formula & symmetry & measured & theory & calculated spin-orbit-corrected direct band-gap energy [eV] \\
\hline
KPbPS4 & P21/m & - & r2SCAN+rVV10 & 2.46 \\
Cs3TlBi2 & Ibam, orthorhombic & - & r2SCAN+rVV10 & 0.12 \\
Ba3SiI2 & Fddd, orthorhombic & - & r2SCAN+rVV10 & 0.27 \\
Rb2TlBiO4 & I-4, tetragonal & - & r2SCAN & 1.45 \\
RaSi7P10 & P1, triclinic & - & r2SCAN & 1.17 \\
Rb2NaSnOF5 & I4mm, tetragonal & - & r2SCAN & 3.50 \\
ordered Zr0.5Ti0.5CoSb & Pm, monoclinic & - & r2SCAN & 1.22 \\
NaTlTiF6 & P312, trigonal & - & r2SCAN & 3.97 \\
Cs2ThF6 & Immm, orthorhombic & - & r2SCAN & 7.26 \\
NaTl3Mo2O8 & P-3m1, trigonal & - & r2SCAN & 3.64 \\
XeNO3F & P21/c, monoclinic & - & r2SCAN+rVV10 & 3.18 \\
Sn4GeTe4Se & R3m & - & r2SCAN+rVV10 & 0.20 \\
Ca4AsSe2I & P2/m, monoclinic & - & r2SCAN+rVV10 & 0.83 \\
Cu2ZrTeSeS & C2/m & - & r2SCAN & 0.38 \\
Na2LiBiBr6 & R3, rhombohedral & - & r2SCAN+rVV10 & 2.89 \\
C3H10NI & P21/m, monoclinic & - & r2SCAN+rVV10 & 4.90 \\
RbH3Te & Pnnm, orthorhombic & - & r2SCAN & 1.00 \\
RbThSe2Cl & P21/m, monoclinic & - & r2SCAN+rVV10 & 2.78 \\
Hf2ON2 & P2/c, monoclinic & - & r2SCAN & 2.49 \\
Li4PoO5 & P-1, triclinic & - & r2SCAN & 2.15 \\
TlTaS3 & Pnma, orthorhombic & optical gap = 0.78 eV (at an unstated temperature) & r2SCAN & 0.75 \\
KAcSe4 & P4/nbm & - & r2SCAN+rVV10 & 1.64 \\
Ta3TeCl7 & P-3m1, trigonal & - & r2SCAN+rVV10 & 0.93 \\
Cs2CaThS4 & P2/m, monoclinic & - & r2SCAN+rVV10 & 2.51 \\
SrSnS2 & Cm, monoclinic & - & r2SCAN+rVV10 & 0.63 \\
CsBaBiCl6 & P-31c, trigonal & - & r2SCAN+rVV10 & 3.50 \\
Ba2MgThSe5 & Cmc21 & - & r2SCAN+rVV10 & 1.87 \\
K5I4Cl & Immm & - & r2SCAN+rVV10 & 4.22 \\
AcP2 & Cc & - & r2SCAN+rVV10 & 1.08 \\
CsTaSe3 & P63mc, hexagonal & - & r2SCAN+rVV10 & 0.19 \\
alpha-Bi2B8O15 & - & - & r2SCAN & 4.58 \\
K2Mg2TeO6 & C2/m & - & r2SCAN & 4.16 \\